DFT results

compound  space group  system  measured  method  remark  result
PtNiNb₂  P2/m  +0.75% biaxial strain parallel to (001)  -  r2SCAN  -  DOS within ~0.2 eV of EF 0.945 states/eV per atom; E_strained − E_unstrained 1.825 meV per atom; average in-plane stress (σxx + σyy)/2 (tensile > 0) 2.747 GPa
AgTaO3  Pm-3m  -  -  LDA  -  elastic constant C44 57.67 GPa; Poisson's ratio from the Hill-averaged bulk and shear moduli 0.325; vL (polycrystal) 6.261 km/s; polycrystalline transverse sound velocity 3.188 km/s; Debye characteristic temperature from elastic data 465.6 K
MnCrVGe  F4̄3m  [110] axis strained by -3.6%, remaining dimensions unchanged  -  PBEsol+DMFT  -  maximum PM-phase persistent d-shell moment 0.640 μB; maximum instantaneous local moment of a d shell 2.030 μB; mass enhancement m*/m 1.625
Ag₂NiPd₉  P4/mmm  under biaxial strain of -3% in the (001) plane, other dimensions fixed  -  r2SCAN  -  DOS within ~0.4 eV of EF 1.010 states/eV per atom; spin polarization near the Fermi level -28.00 %
orthorhombic dichromium boride  -  uniaxial strain ε = +3% along [100]  -  r2SCAN  -  maximum first-shell bond length around boron 2.244 angstrom; mean lateral strain ε_lat -0.618 %
dinickel germanide (Ni₂Ge)  P4/nmm  under biaxial strain of +2% in the (001) plane, other dimensions fixed  -  r2SCAN  -  mean nearest-neighbour (NN) spacing 2.339 angstrom; shortest bond length from Ni to its first coordination sphere 2.319 angstrom; maximum first-shell bond length around nickel 2.727 angstrom
K2NiF4-type calcium orthogermanate  -  +1.5% biaxial strain parallel to (100)  unstrained Ca2GeO4 (Pnma): volume 14.46 Å³/atom (295 K, diffraction)  r2SCAN  -  volume 12.0 A^3/atom
BiOCl  -  sheet  -  r2SCAN  -  electron affinity 4.56 eV
PtTaSe₄  P2/m  at 1 GPa  -  r2SCAN+D3(BJ)  -  maximum first-shell bond length around tantalum 2.598 angstrom; relative change in volume ΔV/V0 -2.741 %
MgZnLa2In2  C2/m  -  -  PET-OMat-S (machine-learned potential)  -  volume 27.8 A^3/atom
Ga₇InTe₃Se₅  P3m1  -3% biaxial strain parallel to (0001)  -  r2SCAN+D3(BJ)  -  E_strained − E_unstrained 17.92 meV per atom; average in-plane stress (σxx + σyy)/2 (tensile > 0) -3.616 GPa
Cu₂Pt₉Cr  P4/mmm  -  -  r2SCAN  doubtful  shear modulus (VRH average) 83.00 GPa; aggregate Young's modulus Y (VRH) 223.4 GPa; elastic constant C11 320.7 GPa; elastic constant C12 205.8 GPa; elastic constant C13 199.9 GPa; elastic constant C33 320.1 GPa
Cs₂SeI₆  Fm3̄m  -  -  PBEsol  without LO-TO splitting  highest phonon wavenumber at q = 0 (without LO–TO splitting) 183 cm^-1
LiPd₂Mn  Fm3̄m  -  -  WC  -  DOS within ~0.2 eV of EF 0.293 states/eV per atom; mean magnitude of the group velocity on the Fermi surface 6.417 10⁵ m/s; spin polarization near the Fermi level -5.25 %; highest spin magnetic moment among all atomic sites 3.727 μB
AgCo  P4/nmm  -  -  LDA  -  net spin moment 0.77 μ_B/atom
SnMg₂S₄  I4̄2m  +1.2% biaxial strain parallel to (100)  -  LDA  -  volume 24.0 A^3/atom
Ag₃NiCa₄  Pmm2  -  -  PET-OMat-S (machine-learned potential)  -  softest optical mode frequency at q = 0 (negative if unstable) 45.05 cm^-1
fct PtCo  -  -  -  r2SCAN  -  softest optical mode frequency at q = 0 (negative if unstable) 154.5 cm^-1
rock-salt gallium arsenide  -  -  GaAs (zincblende, F-43m): band gap 1.4 eV  OFR2  -  theoretical band gap Eg 0.00 eV
Zn₄CdMgO₆  P3  -  -  LDA  doubtful: it includes the strain energy of another functional's geometry  formation energy -1.88 eV/atom
ZnNi₂AgSc₄  R3̄m  -  -  r2SCAN  -  ρ 5.616 g/cm3; mean nearest-neighbour (NN) spacing 2.775 angstrom; a 4.609 angstrom; lattice parameter c 22.68 angstrom; Ag-site bond length averaged over the 8 nearest neighbours 2.846 angstrom
Be₂Pb₃S₅  R3m  -  -  HSE06  -  theoretical direct gap Eg,dir 1.851 eV
HgGeSe  Pmn2₁  +1.2% biaxial strain parallel to (001)  -  PBEsol  doubtful  E_strained − E_unstrained 1.648 meV per atom; average in-plane stress (σxx + σyy)/2 (tensile > 0) 1.011 GPa
SnSi₄O₉  C2  at 4.5 GPa  -  r2SCAN  doubtful  directional harmonic mean hole mass ⟨1/mh*⟩⁻¹ 2.624 m_0
In5GaP4Sb2  Pmm2  -0.8% biaxial strain in the (010) plane  -  MACE-MPA-0 (machine-learned potential)  -  E_strained − E_unstrained 1.101 meV per atom; average in-plane stress (σxx + σyy)/2 (tensile > 0) -0.777 GPa
rock-salt BaO  Fm-3m  -  -  optPBE-vdW  -  volume 21.7 A^3/atom
Pd₈SbP₂  C2/m  +0.75% biaxial strain parallel to (100)  -  r2SCAN+SOC  -  DOS within ~0.4 eV of EF 0.376 states/eV per atom
cadmium aluminate (CdAl₂O₄)  Imma  -  -  r2SCAN+SOC  -  theoretical band gap Eg 2.87 eV
RuNiAl2  P4/mmm  -  -  HSE06  -  Debye characteristic temperature from elastic data 574.1 K
A15 trivanadium silicide  -  uniaxial strain ε = -0.5% along [110]  -  SCAN+rVV10  -  DOS within ~0.2 eV of EF 1.424 states/eV per atom
TiGe2SiO8  Cmmm  on the lattice of SnGe2SiO8  -  r2SCAN  -  mean nearest-neighbour (NN) spacing 1.865 angstrom; Ti-site bond length averaged over the 6 nearest neighbours 1.970 angstrom
niobium diarsenide (NbAs₂)  C2/m  -1.2% biaxial strain parallel to (001)  unstrained NbAs2 (C2/m): volume 18.01 Å³/atom (295 K, diffraction)  BEEF-vdW  -  volume 18.2 A^3/atom